- Ni3Ru3GeSi2 [P-62m, No. 189]: OFR2 mean atomic volume 12.1 Å^3/atom
- Ti3Mo2C5 [C2/m]: HSEsol mean atomic volume 9.8 Å^3/atom
- RuRh4 [C2/m]: r2SCAN meta-GGA mean atomic volume 13.7 Å^3/atom
- Zn3CdSTe3 [R3m]: PET-OMat-S (machine-learned potential) mean atomic volume 28.6 Å^3/atom
- BiScO3 [Pnma, No. 62]: r2SCAN+D3(BJ)-ATM mean atomic volume 13.0 Å^3/atom [experiment: BiScO3 (C2): volume = 13.73 Å³/atom (diffraction)]
- Co2Ga2Ge [P-3m1]: DFT (PBEsol) mean atomic volume 13.2 Å^3/atom
- CoFe7 [P-6m2, No. 187]: DFT (PBEsol) mean atomic volume 9.8 Å^3/atom
- TaNa2CsSe4 [I-42m, No. 121]: r2SCAN meta-GGA mean atomic volume 33.3 Å^3/atom
- TiSc2B6 [P6/mmm, No. 191]: MACE-MPA-0 (machine-learned potential) mean atomic volume 9.6 Å^3/atom
- PbRh3 [Fmmm, No. 69]: r2SCAN meta-GGA mean atomic volume 15.8 Å^3/atom
- ordered W0.6Mo0.4 [Fmmm, No. 69]: EAM (force field) mean atomic volume 15.8 Å^3/atom
- Ru3Sc3Ge2Si [P-62m, No. 189]: SevenNet-0 (machine-learned potential) mean atomic volume 16.1 Å^3/atom
- Rb2TeO2F4 [C2/m, No. 12]: HSE06 hybrid DFT mean atomic volume 17.7 Å^3/atom
- zircon (ZrSiO4): r2SCAN meta-GGA mean atomic volume 11.0 Å^3/atom [experiment: volume = 10.93 Å³/atom (diffraction)]
- BiSn2InCu4 [Pmm2, No. 25]: DFT (PBEsol) mean atomic volume 18.8 Å^3/atom
- InCuMg2S4 [I-42m, No. 121]: PET-OMat-S (machine-learned potential) mean atomic volume 22.4 Å^3/atom